Crystal, Space group, System, Theory, Result, expt.
cubic Na2O, Fm-3m, "under uniaxial strain of -3% in the [001] direction, other dimensions fixed", LAK, energy difference ΔE with respect to the unstrained lattice 3.726 meV atom⁻¹; stress along the uniaxial loading direction (positive for tension) -2.854 GPa, -
trigonal AlGa2N3, P3m1, (0001)-plane biaxial strain: +2%, DFT (PBEsol), calculated band gap 2.1 eV, "AlGa2N3 (alloy, P63mc): band gap 4.09 eV (film, photoluminescence peak)"